First-principles data

Formula, Space group, Case, Functional, Result, measured
TaK₂SbO₆, No. 123, -, PET-MAD-S 1.6 (machine-learned potential), volume 12.6 Å³/atom, -
Gd2B4O9, P-1, -, PBE+U, volume 9.7 Å³/atom, -
zirconium monosilicide, No. 65, -, DFT-PBEsol, volume 17.5 Å³/atom, ZrSi (Cmcm): volume = 17.49 Å³/atom (diffraction)
Heusler GaMnCo₂, No. 225, at 12 GPa, DFT-PBE, density of states within about 0.2 eV of the Fermi level 0.518 states/eV per atom; mean Fermi velocity 2.108 10⁵ m/s; spin polarisation near the Fermi level 78.06 %; largest spin moment on one atom 2.565 μB, "GaMnCo2 (L21, Fm-3m) at ambient pressure: ordered moment = 3 μB (for Mn)"